Calculated properties

HSE06@PBE gives Zn2SSe [P3m1, No. 156] (biaxially strained by +0.75% in the (0001) plane) a computed Eg (direct) of 2.767 eV.

DFT-PBE gives zinc(II) selenide [P63mc, No. 186] (at the lattice parameters of ZnS) a computed Eg (direct) of 1.876 eV. In the lab, unstrained ZnSe (wurtzite, P63mc) shows a band gap of 2.8 eV (0 K, direct).

HSE06@PBE predicts that the cesium bismuth tantalum fluoride Cs4BiTaF12 [P-3m1, No. 164] has a computed Eg (direct) of 4.668 eV.

DFT-HSE06 gives CdPbSSe [R3m, No. 160] (biaxially strained by -0.8% in the (0001) plane) a computed Eg (direct) of 1.490 eV.

r2SCANh gives InGa2PAs2 [P3m1, No. 156] a computed Eg (direct) of 0.702 eV.

HSE06@PBE gives the magnesium cadmium zinc telluride MgCd4ZnTe6 [Cm, No. 8] (biaxially strained by +1% in the (001) plane) a computed Eg (direct) of 1.581 eV.

HSE06@PBE predicts that vacancy-ordered double perovskite rubidium hexachlorotellurate has a computed Eg (direct) of 3.559 eV.

HSEsol gives the indium gallium oxide In3GaO6 [R3, No. 146] (biaxially strained by +2.4% in the (11-20) plane) a computed Eg (direct) of 2.683 eV.

GW (G0W0 from PBE) gives SiH [P-3m1, No. 164] (biaxially strained by -1% in the (0001) plane) a computed Eg (direct) of 3.325 eV.

r2SCAN+rVV10 predicts that Ga2GeSiO7 [Cm] has a computed Eg (direct) of 3.833 eV.

DFT-r2SCAN predicts that GeSiO4 [I-4, No. 82] has a computed Eg (direct) of 5.497 eV.

DFT-PBEsol predicts that Al3GaSb2As2 [Cmm2] (+2.4% biaxial strain in the (001) plane) has a computed Eg (direct) of 0.333 eV.

DFT (LDA) predicts that Zn6SSe2Te3 [P3m1] has a computed Eg (direct) of 0.223 eV.

PBE0@PBE predicts that Hf8O13 [R-3] (+1.6% biaxial strain in the (10-10) plane, other dimensions held) has a computed Eg (direct) of 2.093 eV.

DFT-PBEsol gives hafnium orthosilicate [F-43m, No. 216] a computed Eg (direct) of 4.815 eV.

DFT-PBE gives Ge2SeTe [R-3m, No. 166] (at a pressure of 0.5 GPa) a computed Eg (direct) of 0.268 eV.

rev-vdW-DF2 gives manganese phosphorus triselenide [R-3, No. 148] (at a pressure of 4 GPa) a computed Eg (direct) of 0.688 eV. Measurements on MnPSe3 (R-3) at ambient pressure find a band gap of 2.5 eV.

DFT-HSE06 predicts that vacancy-ordered double perovskite Cs2PdI6 (uniaxial [110] strain of +2%) has a computed Eg (direct) of 0.511 eV.

r2SCAN0 predicts that Rb2Mg8YLuSb8 [C2/m, No. 12] (+2% (001) biaxial strain, out-of-plane dimension fixed) has a computed Eg (direct) of 1.872 eV.

HSE06@PBE predicts that the tantalum niobium oxide Ta3NbO10 [Pm, No. 6] has a computed Eg (direct) of 4.699 eV.

HSE06@PBE gives BaPbSn2O6 [P4/mmm] (-3% uniaxial strain along [110], other dimensions held) a computed Eg (direct) of 3.353 eV.

LAK predicts that Ga2AlN3 [P-3m1] has a computed Eg (direct) of 3.358 eV. Experiment gives Ga2AlN3 (alloy, P63mc) a band gap of 4.09 eV (film, photoluminescence peak).

DFT-r2SCAN predicts that monoclinic HfO2 [P21/c] (-1.5% biaxial strain in the (001) plane) has a computed Eg (direct) of 4.692 eV. When unstrained HfO2 (monoclinic, P21/c) is measured, the smallest direct gap is 5.61 eV (powder, 300 K, diffuse reflectance).

DFT (LDA) gives PbHg2SeTe2 [Imm2] a computed Eg (direct) of 0.573 eV.